1. L12 SnPt3 (Pm-3m, no. 221), at 2 gigapascals: LDA computed E_gap 0.00 eV
2. In5PAs4 (R3m, no. 160): r²SCAN (remark: doubtful: the gap is so narrow that the bands may be inverted) m_h* (harmonic average over directions) 0.054 m_0
3. Pt2Si3 (P63/mmc), +0.8% biaxial strain in the (0001) plane: PBE strain perpendicular to the (0001) plane -0.438 %
4. Ga2TeSe (P3m1, no. 156): PBEsol (remark: doubtful: the gap is so narrow that the bands may be inverted) electron band mass 0.06 m_0
5. Pt3CaSrO8 (R3m, no. 160), -0.8% axial strain in the [11-20] direction: HSE06@PBE computed direct gap E_g,dir 2.651 eV
6. Cu4Ag2PtNi (P4/mmm, no. 123), (001) biaxial strain, ε = +2.4%: PBEsol lattice parameter a 4.367 Å, length of lattice vector c 11.04 Å, crystal density 11.41 g cm⁻³, mean nearest-neighbour distance 2.567 Å, minimum distance from Pt to its nearest neighbors 2.597 Å, maximum distance from Pt to its first-shell neighbors 3.088 Å
7. SrHg2Si2 (I4/mmm): PBE volume 23.5 Å3/atom
8. SiO2 (P6422), -2.4% biaxial strain in the (0001) plane: PBEsol E_strain 7.275 meV atom⁻¹, average in-plane stress (tensile positive) -3.412 GPa
9. cubic hafnium oxide (Fm-3m, no. 225): HSE06@PBE computed direct gap E_g,dir 5.626 eV [observed: HfO2 (monoclinic, P21/c): smallest direct gap 5.61 eV (powder, 300 K, diffuse reflectance)]
10. CrMoW3N5 (P3m1, no. 156), -1% axial strain in the [0001] direction: SevenNet-l3i5 (machine-learned potential) E_strain 1.683 meV atom⁻¹, longitudinal stress in uniaxial tension (+) or compression (−) -5.215 GPa
11. zinc-blende GaP (F-43m), +2% biaxial strain in the (110) plane, other dimensions held: GW (G0W0 from PBE) computed E_gap 1.98 eV [observed: unstrained GaP (F-43m): band gap 2.26 eV (approximate)]
12. BiPO4 (bismuth phosphate) (I41/amd, no. 141): PBE0+D3(BJ)-ATM computed direct gap E_g,dir 6.583 eV
13. Hg4Te3Se (P-43m, no. 215), [110] axis strained by +1.6%, remaining dimensions unchanged: LDA mean nearest-neighbour distance 2.728 Å, minimum distance from Se to its nearest neighbors 2.685 Å, maximum distance from Se to its first-shell neighbors 2.687 Å
14. Be5CdSe6 (P3m1, no. 156): PBEsol crystal density 4.709 g cm⁻³, mean nearest-neighbour distance 2.252 Å, lattice parameter a 3.705 Å, length of lattice vector c 18.72 Å, ⟨d_NN⟩ (Be site, 4-fold coordination) 2.250 Å
15. Ru2RhNiAl4 (R-3m): PET-OMat-S (machine-learned potential) formation energy -0.80 eV atom⁻¹
16. HgSO4 (F-43m): TPSS (remark: doubtful) m_h* (harmonic average over directions) 6.830 m_0